PrPdSnH$_{2}$ [P6$_{3}$/mmc, #194] / r²SCAN / average volume per atom: 15.6 Å³/atom
SrCu$_{4}$Sn$_{2}$ [I4/mcm, #140] / r²SCAN / average volume per atom: 18.5 Å³/atom
Ca2HfF8 [C2/m] / r2SCAN+rVV10 / average volume per atom: 13.8 Å³/atom
Nb$_{6}$C$_{5}$ [Pmmm, #47] / r²SCAN / average volume per atom: 12.1 Å³/atom; vs experiment: Nb6C5 (C2/m): volume = 12.00 Å³/atom (diffraction)
Bi$_{4}$As$_{2}$S$_{3}$ [R$\bar{3}$m, #166] / r2SCAN+rVV10 / average volume per atom: 28.0 Å³/atom
Ca$_{2}$Pd$_{2}$In [C2/c, #15] / r²SCAN / average volume per atom: 22.9 Å³/atom
In$_{2}$Se$_{2}$S [I4$_{1}$md, #109] / r²SCAN / average volume per atom: 34.0 Å³/atom
Cd$_{2}$GaBi$_{5}$ [Cm, #8] / PBEsol / average volume per atom: 28.6 Å³/atom
SrLaMgTaO$_{6}$ [P2$_{1}$, #4] / r²SCAN / average volume per atom: 12.7 Å³/atom
orthorhombic InS / vdW-DF3-opt2 / average volume per atom: 23.6 Å³/atom; vs experiment: volume = 23.29 Å³/atom (diffraction)
TlMoF$_{4}$ [C2/c, #15] / r2SCAN+U / average volume per atom: 16.5 Å³/atom
NaCa$_{4}$Ti$_{4}$NbSi$_{5}$O$_{25}$ [P1, #1] / r2SCAN+U / average volume per atom: 11.7 Å³/atom
LiPr$_{2}$Ir$_{2}$ [Immm, #71] / r²SCAN / average volume per atom: 21.5 Å³/atom
InAsTe$_{3}$ [Cmc2$_{1}$, #36] / r2SCAN+rVV10 / average volume per atom: 30.3 Å³/atom
Y2Fe2Si2B [C2/m] / r²SCAN / average volume per atom: 16.0 Å³/atom
wurtz-stannite Ag$_{2}$CdSiS$_{4}$ / r²SCAN / average volume per atom: 22.2 Å³/atom